DFT results

Q: What does r²SCAN give for GeSi5 in P-3m1 (+2% uniaxial strain along [0001])?
A: The CBM effective mass is 0.27 m0.

Q: What does PBEsol give for PdAuAg2 in P-3m1?
A: The calculated E_gap is 0.00 eV.

Task: estimate the r²SCAN result for In5N2As2Sb in R3m ([0001] axis strained uniaxially by +2%).
Answer: calculated E_gap 0.00 eV

Task: estimate the MACE-MPA-0 (machine-learned potential) result for Ca2IrO4 in I4/mmm.
Answer: formation enthalpy -2.06 eV atom⁻¹

Q: What does PET-OMAD-S (machine-learned potential) give for PbSn2HgS4 in P2/m?
A: The G_VRH is 16.61 GPa, the E_Hill is 45.70 GPa, the VRH Poisson's ratio is 0.376, the speed of sound (longitudinal, polycrystalline) is 3.475 km/s, the shear sound speed (polycrystalline) is 1.551 km/s and the θ_D^el is 182.5 K.

Task: estimate the r²SCAN result for PbGe2Si5 in Pmm2.
Answer: volume per atom 22.8 Å³ per atom

In the lab, unstrained Ta2O5 (Pmmm) shows a volume of 12.73 Å³/atom (diffraction).
Q: What does HSE06 give for B-Ta2O5 in C2/c ([100] axis strained uniaxially by +0.75%)?
A: The volume per atom is 12.1 Å³ per atom.

Task: estimate the rev-vdW-DF2 result for Pt3PdSe8 in R-3m.
Answer: formation enthalpy -0.32 eV atom⁻¹

Q: What does HSE06 give for BaLuTe2Br in P4/mmm?
A: The calculated E_gap is 1.39 eV.

Task: estimate the r²SCAN result for UAs in P63/mmc (NiAs-type input structure) (remark: doubtful: the cell isn't fully relaxed).
Answer: lowest ω_opt(Γ) (< 0 if imaginary) 76.83 cm^-1

Q: What does rev-vdW-DF2 give for CClN in Pmmn (remark: doubtful)?
A: The direction-averaged hole mass m_h (harmonic mean) is 4.288 m0.

Q: What does r²SCAN give for Rb2CaMgSb2 in P-4m2?
A: The elastic stiffness coefficient c33 is 32.59 GPa, the elastic stiffness coefficient c44 is 8.29 GPa, the VRH Poisson's ratio is 0.263, the speed of sound (longitudinal, polycrystalline) is 3.269 km/s, the shear sound speed (polycrystalline) is 1.854 km/s and the θ_D^el is 183.3 K.

Q: What does sX-LDA give for GeTiSe3 in R-3 (pressure: 4.5 GPa) (remark: doubtful: a missing or small moment may come from starting with too little spin, or none)?
A: The magnetization M is 0.00 μ_B/atom.

Q: What does MACE-MPA-0 (machine-learned potential) give for Mg2Cd2SSe3 in P3m1?
A: The G_VRH is 15.46 GPa, the E_Hill is 41.47 GPa, the elastic stiffness coefficient c11 is 65.52 GPa, the elastic stiffness coefficient c12 is 37.07 GPa, the elastic stiffness coefficient c13 is 28.37 GPa and the elastic stiffness coefficient c33 is 73.58 GPa.

Experimentally, LiCrTe2 (P-3m1) has an ordered moment of 3.09 μB (for Cr, 1.8 K, neutron powder diffraction).
Task: estimate the HSE06 result for LiCrTe2 in P-3m1 (magnetic configuration: parallel).
Answer: maximum local spin moment 3.307 μB

Task: estimate the LDA result for CN6O in Pnma (remark: doubtful).
Answer: direction-averaged hole mass m_h (harmonic mean) 3.432 m0